Simulation summary

hafnium orthosilicate (I4<sub>1</sub>/amd, tetragonal), -1% equibiaxial strain in (110) by r²SCAN0 => volume 10.5 Å^3/atom [measured: unstrained HfSiO4 (I41/amd): volume = 10.73 Å³/atom (diffraction)]
TaAg2In (F-43m) by SCAN => volume 18.2 Å^3/atom
famatinite-type Cu<sub>3</sub>AsSe<sub>4</sub>, +0.8% strain applied along the [001] axis by HISS => volume 21.4 Å^3/atom
GaMo<sub>2</sub>C MAX phase, -1% equibiaxial strain in (0001) by GGA-PBEsol => volume 12.9 Å^3/atom
PdRuHf<sub>2</sub> (P4/mmm, tetragonal) by r²SCAN => volume 17.5 Å^3/atom
AlCu<sub>2</sub>Rh (P4mm, tetragonal) by r²SCAN => volume 12.5 Å^3/atom
ScTa5 (Cmmm) by PET-OMAD-S (machine-learned potential) => volume 18.1 Å^3/atom
CrTi<sub>4</sub> (I4/m, tetragonal), -3% equibiaxial strain in (001) by CHGNet 0.3.0 (machine-learned potential) => volume 15.7 Å^3/atom
Mg<sub>2</sub>NaKP<sub>2</sub> (P4mm, tetragonal) by LDA => volume 22.2 Å^3/atom
BiMgSbF<sub>12</sub> (P1, triclinic) by rVV10 => volume 13.7 Å^3/atom
Zn<sub>3</sub>CdSe<sub>4</sub> (Pmm2, orthorhombic) by Stillinger-Weber (force field) => volume 23.9 Å^3/atom
diantimony pentoxide (C2/c, monoclinic) by LDA => volume 11.6 Å^3/atom [measured: volume = 11.37 Å³/atom (diffraction)]
perovskite cesium calcium chloride by SCAN => volume 31.4 Å^3/atom
Sc3In3Ga2N8 (P2/m), +1.2% biaxial strain in the (010) plane by PET-OMat-S+D3(BJ) (machine-learned potential) => volume 11.6 Å^3/atom
ZrSc5Ru2Pt4 (I4/mmm) by r²SCAN => volume 17.4 Å^3/atom
InPt<sub>7</sub> (Fm-3m, cubic) by r²SCAN => volume 15.7 Å^3/atom
carbon dioxide (R-3c, rhombohedral), pressure: 2 GPa by HSE06+D3(BJ) => volume 12.8 Å^3/atom [measured: CO2 (Pa-3) at ambient pressure: volume = 14.82 Å³/atom (150 K, diffraction)]
AlIn<sub>3</sub>S<sub>6</sub> (R3, rhombohedral) by GGA-PBEsol => volume 20.6 Å^3/atom
chalcopyrite CuGaTe2 (I-42d) by r²SCAN => volume 27.3 Å^3/atom
Sc3GaAl3Ge2 (P-62m) by AM05 => volume 17.4 Å^3/atom
In<sub>3</sub>Mg (Fmmm, orthorhombic) by HSE06 => volume 24.7 Å^3/atom
NbRu2 (Immm) by PET-OMat-S (machine-learned potential) => volume 15.4 Å^3/atom
W<sub>4</sub>Zr<sub>3</sub>HfN<sub>4</sub> (I4mm, tetragonal) by GGA-PBEsol => volume 13.2 Å^3/atom
Na (Im-3m), -0.75% biaxial strain in the (111) plane by r²SCAN (remark: doubtful: the k-mesh, or the interpolation on it, may be too coarse) => volume 37.4 Å^3/atom [measured: unstrained Na (Im-3m): volume = 37.98 Å³/atom (78 K, diffraction)]
Sn<sub>2</sub>MgPb<sub>2</sub>S<sub>5</sub> (R-3m, rhombohedral) by LDA => volume 22.6 Å^3/atom
TiPt2S2Se4 (P3m1) by r²SCAN+rVV10 => volume 20.9 Å^3/atom
AlIn<sub>5</sub>N<sub>6</sub> (R3, rhombohedral) by r²SCAN => volume 14.6 Å^3/atom
AlY<sub>2</sub>Mg (Fm-3m, cubic) by rSCAN => volume 24.9 Å^3/atom
EuLaPo<sub>2</sub> (P4/mmm, tetragonal) by GGA-PBEsol (remark: doubtful) => volume 35.0 Å^3/atom
V<sub>2</sub>TiTa<sub>3</sub>C<sub>6</sub> (P4mm, tetragonal) by r²SCAN => volume 10.3 Å^3/atom
Ir<sub>3</sub>Cr (Pm-3m, cubic), +3% strain applied along the [111] axis by r²SCAN => volume 14.1 Å^3/atom
sphalerite (zinc(II) sulfide), -1% strain applied along the [001] axis by Stillinger-Weber (force field) => volume 19.7 Å^3/atom [measured: unstrained ZnS (F-43m): volume = 20.51 Å³/atom (diffraction)]